First-principles data

CrAu2O2 in P-3m1, biaxial ε_∥ = +0.5%, (0001) plane by r2SCAN (remark: doubtful) → N(E) within ~0.2 eV of E_F 0.358 states/eV per atom
InCuSr2O3S in P4/nmm, biaxial ε_∥ = -0.8%, (001) plane by r2SCAN → calculated E_g (direct) 1.216 eV; vs observed: unstrained InCuSr2O3S (P4/nmm): band gap = 2.29 eV (powder, diffuse reflectance)
Sr2AgAl in Fm-3m, on the lattice of Sr2AgZn by HSE06 → calculated bandgap energy 0.00 eV
BeHg2Zn2Te5 in R3m by PBE0-1/3 → calculated bandgap energy 2.32 eV